Simulation summary

Compound & Symmetry & Case & Theory & Result & measured \\
\hline
IrNi₃ & Pmm2, No. 25 & on the lattice of Ru3Ir & PBEsol & mean distance to the closest neighbouring atom 2.631 Å; average of the 12 shortest interatomic distances from the Ni site 2.673 Å & - \\
Cu₂Se₄SnZn & I-42m, No. 121 & +4.5% biaxial strain in the (001) plane & mBJ & calculated band gap E_g 0.00 eV & unstrained Cu2Se4SnZn (tetragonal (kesterite or stannite), I-4): band gap 0.95 eV (300 K, spectroscopic ellipsometry) \\
Ge₃Si & P-3m1, No. 164 & +1% biaxial strain in the (11-20) plane & LDA & E_strain 2.279 meV/atom; ⟨σ_∥⟩ (tension positive) 1.752 GPa & - \\
HfV2TaN4 & P3m1 & - & PET-OMAD-S (machine-learned potential) & G_VRH 155.7 GPa; Hill Young's modulus E_H 397.0 GPa; elastic stiffness coefficient c11 516.1 GPa; elastic stiffness coefficient c12 178.9 GPa; elastic stiffness coefficient c13 174.8 GPa; elastic stiffness coefficient c33 559.0 GPa & - \\